DFT-HSE06 run on monoclinic Ba11Sb4Te5 (Cc) finished: computed VBM–CBM gap = 1.74 eV
a calculation of effective masses (r²SCAN on HSE06's structure, without spin-orbit coupling) run on Li3Ga2N3 (P63mc) (remark: or more) finished: largest principal effective mass of holes = 50 mₑ
r²SCAN+rVV10 run on monoclinic CuZn2AlP8 (P21/c) finished: net magnetization = 0.00 μB/atom
r²SCAN+U run on cubic K2NaCrF6 (Fm-3m) finished: cell volume per atom = 14.0 Å³/atom; vs experiment: volume 14.17 Å³/atom (293 K, diffraction)
DFT-r2SCAN run on Y7Ga16Bi (P6/mmm) finished: net magnetization = 0.00 μB/atom
DFT-PBEsol run on cubic ScAl (Pm-3m) finished: mass density = 3.17 g/cm^3, density of states at the Fermi level = 0.53 per eV per atom
DFT-HSE06 run on cubic Cu3AsS4 (P-43m) finished: cell volume per atom = 18.4 Å³/atom; vs experiment: Cu3AsS4 (Pmn21): volume 18.37 Å³/atom (diffraction)
DFT-r2SCAN run on Tb2Ni2O7 (Fd-3m) (remark: 4f moments left out) finished: net magnetization = 0.00 μB/atom